Calculated properties

wurtzite indium phosphide [P6₃mc, hexagonal] was studied in HSE06@PBE, where its calculated Eg^dir equals 1.131 eV. Experiment gives InP (P63mc) a band gap of 1.42 eV (nanostructure, 300 K, photoluminescence). Within GGA-PBEsol, FeSi-type ruthenium monosilicide [P2₁3, cubic] (at 4.5 GPa) is found to have a cell volume per atom of 12.7 Å^3/atom. Within GLLB-SC, rhombohedral scandium fluoride (ScF₃) [R3̄c, rhombohedral] is found to have a calculated band gap of 11.12 eV. Within GGA-PBE, hexagonal Laves phase Fe₂Hf is found to have a magnetization M of 1.00 μB/atom. As measured, Fe2Hf (MgCu2 type, Fd-3m) has a saturation moment per atom of 0.973 μB. LaIn2N3 [P-3m1] was studied in HSE, where its calculated band gap equals 1.30 eV. Within rev-vdW-DF2, orthorhombic silver nitrite (AgNO₂) [Imm2, orthorhombic] is found to have an electron band mass of 1.59 m₀. Within PET-OMat-S (machine-learned potential), L12 Rh₃Hf (at 5 GPa) (remark: without LO-TO splitting) is found to have a highest optical phonon frequency at Γ of 213 cm-1. trigonal Ti₃SrBa₂O₉ [P3̄m1, trigonal] (-3% uniaxial strain along [11-20], other dimensions held) was studied in GGA-PBE, where its strain energy equals 12.46 meV per atom and its σ (uniaxial, tension positive) equals -10.35 GPa. Within MACE-MPA-0 (machine-learned potential), CdCu3O4 [Pm] is found to have a GH of 14.70 GPa and a Young's modulus (Voigt–Reuss–Hill average) of 41.14 GPa. cubic BiFePbBaO₆ [F4̄3m, cubic] was studied in MACE-MPA-0 (machine-learned potential) (remark: without LO-TO splitting), where its highest optical phonon frequency at Γ equals 618 cm-1. Within GGA-PBE, δ-titanium nitride is found to have a density of states within about 0.2 eV of the Fermi energy of 0.423 states/eV per atom, a mean magnitude of the group velocity on the Fermi surface of 7.051 10⁵ m/s, an intraband plasma frequency ωp (isotropic average) of 7.685 eV and a direction-averaged ρλ of 6.045 10⁻¹⁶ Ω m². In the lab, TiN (Fm-3m) shows a plasma energy of 7 eV. Within BLYP, CdZnO2 [P3m1] is found to have a compression modulus of 96 GPa. Within GGA-PBEsol, orthorhombic ordered Mg₀.₅Zn₀.₅O [Pmc2₁, orthorhombic] (+0.8% uniaxial strain along [100]) is found to have a distance from O to its farthest first-shell neighbor of 1.989 Å and a mean lateral strain ε_lat of -0.301 %. orthorhombic chromium sulfide bromide (CrSBr) [Pmmn, orthorhombic] (spins alternating (010) planes) was studied in rev-vdW-DF2, where its crystal density equals 4.138 g cm⁻³ and its average nearest-neighbor distance equals 2.418 Å. As measured, CrSBr (Pmmn) has a density of 4.099 g/cm³ (single crystal, 294 K, X-ray density, single-crystal X-ray diffraction). orthorhombic ordered Cd₀.₈Mg₀.₂Te [Imm2, orthorhombic] was studied in GGA-PBE, where its calculated Eg^dir equals 0.912 eV. rhombohedral lithium nitrate (LiNO₃) [R3̄c, rhombohedral] was studied in r²SCAN, where its static dielectric constant κ equals 6.8. Within MACE-MPA-0+D3(BJ) (machine-learned potential), Ba2LaSbO6 [Fm-3m] is found to have a cell volume per atom of 16.4 Å^3/atom. antifluorite rubidium telluride [Fm3̄m, cubic] was studied in AM05, where its calculated band gap equals 1.97 eV. Experiment gives Rb2Te (phase not stated) a band gap of 3.3 eV. Within SevenNet-0 (machine-learned potential), AuAg2In3 [Amm2] (+2% uniaxial strain along [100]) is found to have a strain energy of 1.145 meV per atom and a σ (uniaxial, tension positive) of 0.860 GPa. A nanosheet of gallium telluride (GaTe) was studied in PBE+D4 (remark: without LO-TO splitting), where its highest optical phonon frequency at Γ equals 285 cm-1. orthorhombic MoW₂Si₆ [C222, orthorhombic] (+1% biaxial strain in the (001) plane) was studied in GGA-PBEsol, where its lowest zone-centre optic mode frequency (negative when imaginary) equals 154.6 cm-1. tetragonal Sr₂BaGe₃O₉ [P4/mmm, tetragonal] (+4.5% biaxial strain in the (110) plane) was studied in r²SCAN (remark: doubtful), where its calculated band gap equals 0.00 eV. monoclinic ordered NbAs₀.₅P₀.₅ [Pc, monoclinic] (+1.5% uniaxial strain along [001]) was studied in GGA-PBEsol, where its cell volume per atom equals 16.5 Å^3/atom. Within MACE-MPA-0 (machine-learned potential), ScInAl2N4 [Pm] is found to have a formation enthalpy of -1.09 eV/atom. Within r²SCAN, a sheet of GeSc2Se2Te2 (+1% biaxial strain in its plane) (remark: doubtful) is found to have a work function Φ of 5.16 eV. NaWO3 [Pm-3m] was studied in r²SCAN (remark: doubtful), where its density of states within about 0.2 eV of the Fermi energy equals 0.194 states/eV per atom. trigonal ordered In₀.₅Al₀.₅Sb [P3m1, trigonal] was studied in PW91 (remark: doubtful: it includes the strain energy of another functional's geometry), where its formation enthalpy equals -0.14 eV/atom. B1 lithium bromide (+5.4% shear strain between [001] and [110]) was studied in GGA-PBE, where its static dielectric constant κ equals 17.9. In experiments on unstrained LiBr (NaCl type, Fm-3m), the static permittivity is 13.2 (infrared reflectivity oscillator fit). CsKHfF6 [P3m1] (-2.4% biaxial strain in the (0001) plane) was studied in GGA-PBEsol, where its strain energy equals 4.002 meV per atom and its mean in-plane stress (negative in compression) equals -1.243 GPa. Within GGA-PBEsol, Al5P3As2 [I-4m2] (remark: without LO-TO splitting) is found to have a highest optical phonon frequency at Γ of 457 cm-1. Within MACE-MPA-0 (machine-learned potential), monoclinic NbW₂CN₂ [Pm, monoclinic] (remark: without LO-TO splitting) is found to have a highest optical phonon frequency at Γ of 616 cm-1. Y2GaN3 [I4/mmm] was studied in r²SCAN (remark: without LO-TO splitting), where its highest optical phonon frequency at Γ equals 733 cm-1.